{"compound": "MgCd2HgS4", "space_group": "I-42m", "system": "biaxial ε∥ = +1%, (001) plane", "method": "PET-OMat-S (machine-learned potential)", "average volume per atom [Å³/atom]": 25.7}
{"compound": "AgNCO", "space_group": "P2_1/m", "system": "biaxial ε∥ = -1%, (001) plane", "method": "HSE06+D3", "computed direct gap Eg,dir [eV]": 4.666}
{"compound": "BaB2PbO6", "space_group": "R-3", "system": "under biaxial strain of +3% in the (10-10) plane, other dimensions fixed", "method": "r2SCAN", "strain-induced change in total energy [meV/atom]": 15.07, "mean in-plane normal stress in the tension-positive convention [GPa]": 5.434}
{"compound": "HfNbW2C4", "space_group": "Cmmm", "method": "TM", "average volume per atom [Å³/atom]": 10.9}
{"compound": "CsK2F3", "space_group": "P-3m1", "method": "N12", "remark": "doubtful", "hole effective mass (harmonic mean over directions) [mₑ]": 4.786}
{"compound": "Ta3MoGa2C2", "space_group": "P3m1", "method": "HSE06", "average volume per atom [Å³/atom]": 13.9}
{"compound": "ScInGaAl3P6", "space_group": "P3", "method": "PBEsol", "hole effective mass (harmonic mean over directions) [mₑ]": 0.742, "G_VRH [GPa]": 28.57, "Hill Young's modulus EH [GPa]": 76.41, "highest Γ-point phonon frequency of the simulation cell [cm-1]": 405.2, "formation energy referenced to the P31m phases of In2GaAl3P6 and Sc2GaAl3P6 [meV/atom]": 2.274, "polycrystalline Poisson's ratio ν (Hill average)": 0.337}
{"compound": "YZr2N3", "space_group": "I4/mmm", "system": "under biaxial strain of +1% in the (001) plane, other dimensions fixed", "method": "AM05", "N(E) within ~0.2 eV of EF [states/eV per atom]": 0.273, "strain-induced change in total energy [meV/atom]": 4.021, "mean in-plane normal stress in the tension-positive convention [GPa]": 5.508}
{"compound": "stannite Cu2ZnGeSe4", "space_group": "I-42m", "system": "-1% biaxial strain in the (001) plane", "experimental value": "unstrained Cu2ZnGeSe4 (I-42m): volume = 21.73 Å³/atom (diffraction)", "method": "LDA", "average volume per atom [Å³/atom]": 20.6}
{"compound": "RuNiPt2", "space_group": "Fm-3m", "system": "lattice fixed to that of RuNiAl2", "method": "PBEsol", "magnetization M [μB/atom]": 0.37}
{"compound": "LiNbO3-type ZnGeO3", "space_group": "R3c", "method": "mBEEF", "ΔEf [eV atom⁻¹]": -1.68}
{"compound": "FrK3I4", "space_group": "Cmmm", "method": "r2SCAN", "computed direct gap Eg,dir [eV]": 4.291}
{"compound": "Y2Si3Ge", "space_group": "C2221", "method": "r2SCAN", "D_calc [g/cc]": 4.677, "average nearest-neighbor distance ⟨dNN⟩ [angstrom]": 2.589, "unit-cell parameter a [angstrom]": 5.590, "b [angstrom]": 15.20, "c-axis lattice parameter [angstrom]": 5.593, "Si–neighbour distance averaged over the 3 closest atoms [angstrom]": 2.395}
{"compound": "LaAgCuAl3", "space_group": "P-6m2", "system": "lattice fixed to that of LaAgCuZn3", "method": "PBEsol", "phonon-limited in-plane resistivity ρab at 300 K [μΩ cm]": 14.52, "ρph(300 K) along c [μΩ cm]": 17.62, "total EPC strength λ": 0.243, "mean free path le of conduction electrons at 300 K [nm]": 13.41}
{"compound": "Pd4InGaAl4", "space_group": "C2/m", "system": "at 6 GPa", "method": "HSE06", "N(E) within ~0.2 eV of EF [states/eV per atom]": 0.208}
{"compound": "BaPtSb", "space_group": "P-6m2", "method": "PBEsol", "ΔEf [eV atom⁻¹]": -0.93}